* rock-salt CaO, +1.6% (111) biaxial strain, out-of-plane dimension fixed: DD-RSH-CAM computed band gap 7.13 eV; vs observed: unstrained CaO (Fm-3m): band gap 7.03 eV
* SnGeMo2O8 (Imm2): TASK (remark: not the ground state) computed band gap 0.00 eV
* Sc1 Se1 (P-6m2): HSE computed band gap 0.00 eV
* ordered PbZnS0.5Se1.5 (Pm), in the Pb2Cd2SSe3 lattice: Hartree-Fock computed band gap 5.58 eV
* Ag2 Au1 Ni1 (R3m): HISS computed band gap 0.00 eV
* epsilon-TiO, (0001) biaxial strain, ε = +4.5%: HSE12 computed band gap 0.00 eV
* As1 Ba1 O6 Sb1 (P312): HSE computed band gap 4.98 eV
* ordered Sr0.5Ca0.5TiO3 (Imm2): GGA-PBEsol computed band gap 2.20 eV
* ordered In0.6Al0.4P0.4Sb0.6 (R3m): rMS-RPBEl computed band gap 0.00 eV
* C1 Cl1 N1 (Pmmn): GW (G0W0 from PBE) computed band gap 9.18 eV
* Ga3 Hf2 Zn1 (R-3m): HSE computed band gap 0.00 eV
* CuAl2Se4 (P-42m): rev-vdW-DF2 computed band gap 0.00 eV
* Rb2Mg2SbBi (P4mm): RS-DDH computed band gap 1.30 eV
* Li3 O4 V1 (C2/m), in the Li3TaO4 lattice: HSE computed band gap 2.79 eV; vs observed: unstrained Li3 O4 V1 (Pmn21): optical gap 3.87 eV (single crystal, UV-visible transmission edge)
* NaAg4Cl5 (I4/mmm), -0.75% uniaxial strain along [001]: HISS+SOC computed band gap 3.40 eV
* O2 Sn1 Sr1 (Pmmn): HLE17 computed band gap 1.65 eV
* Ac3 Br1 O4 (P4/mmm): HISS computed band gap 4.03 eV
* MgMnC2O6 (R-3), -1.5% biaxial strain in the (10-10) plane, other dimensions held: HSE computed band gap 5.41 eV
* Hf2 N1 Sn1 (P6_3/mmc), in the Ti2SnN lattice: HSE computed band gap 0.00 eV
* PdS (P42/mmc): PBEsol+DMFT computed band gap 0.00 eV; vs observed: PdS (P42/m): band gap 1.6 eV
* ordered InP0.5As0.25Sb0.25 (I-4): HSE computed band gap 0.70 eV
* LiNbO3-type MgTiO3, (10-10) biaxial strain, ε = -1%: DD-r²SCANH computed band gap 5.83 eV; vs observed: unstrained MgTiO3 (R-3): band gap 3.7 eV (298 K)
* C1 N1 Ta2 Zr2 (P3m1): HSE computed band gap 0.00 eV
* Co1 Mn1 (Pmma), pressure: 8 GPa: optB86b-vdW computed band gap 0.00 eV